Computed values

| compound | symmetry | method | result | lab value |
|---|---|---|---|---|
| potassium barium neptunium oxide (K2BaNpO5) | Immm, orthorhombic | r²SCAN+U | sizes of spin moments (with spin-orbit coupling, Np) 0.96 μB | - |
| selenium monosulfide | P1, triclinic | HSE06 hybrid DFT | theoretical least direct gap 2.47 eV; theoretical band gap with spin-orbit coupling 2.19 eV | - |
| Sr-In compound Sr5In6 | P-6m2, hexagonal | r2SCAN meta-GGA | interband ε2 (3 eV) 9.8; interband ε2 (5 eV) 4.1 | - |
| Ag4OF2 | C2/m | r2SCAN meta-GGA | shear modulus 18.9 GPa; Young's modulus 52.6 GPa; Poisson ratio 0.39; density 8.06 g/cm³; hydrostatic bulk modulus 79.3 GPa; universal anisotropy index 0.58 | - |
| iron distannide | C2/m, monoclinic | r2SCAN meta-GGA | states at Fermi level with spin-orbit coupling 0.53 per eV per atom | - |
| LaNpO2S | P3m1 | r2SCAN meta-GGA | sizes of spin moments (with spin-orbit coupling, Np) 3.13 μB; net spin moment (with spin-orbit coupling) 3.87 μB per formula unit | - |
| C8H9F8N4NiP | P4/nmm | r²SCAN+rVV10 | largest spin moment within a sphere 1.65 μB | - |
| L12 Pd3Pb | - | r2SCAN meta-GGA | mean Bader basin volume (Pd) 16.6 Å³; mean Bader basin volume (Pb) 17.7 Å³ | - |
| FeBPO4(OH)2 | P3_221, trigonal | HSE06 hybrid DFT | sizes of the largest moments within atomic spheres (Fe) 3.53 μB | - |
| Nb4SnC2N | P-6m2 | r2SCAN meta-GGA | states at the Fermi level per eV per atom of its element (Nb 4d) 0.57; states at the Fermi level per eV per atom of its element (Sn 5s) 0.041; states at the Fermi level per eV per atom of its element (Sn 5p) 0.26; states at the Fermi level per eV per atom of its element (C 2p) 0.096; states at the Fermi level per eV per atom of its element (N 2p) 0.091 | - |
| V-Ni-Pt compound V2Ni5Pt5 | C2/m, monoclinic | r2SCAN meta-GGA | mean Bader charge (V) 1.35 e; mean Bader charge (Ni) 0.13 e; mean Bader charge (Pt) -0.68 e | - |
| thorium dioxide | Fm-3m, cubic | r2SCAN meta-GGA | elastic constant (C11) 372 GPa; elastic constant (C12) 114 GPa; elastic constant (C44) 75.9 GPa | C11 367 GPa (cubic, single crystal, 298 K), C12 106 GPa (fluorite, single crystal, 300 K, ultrasonic pulse-echo), C44 79.7 GPa (fluorite, single crystal) |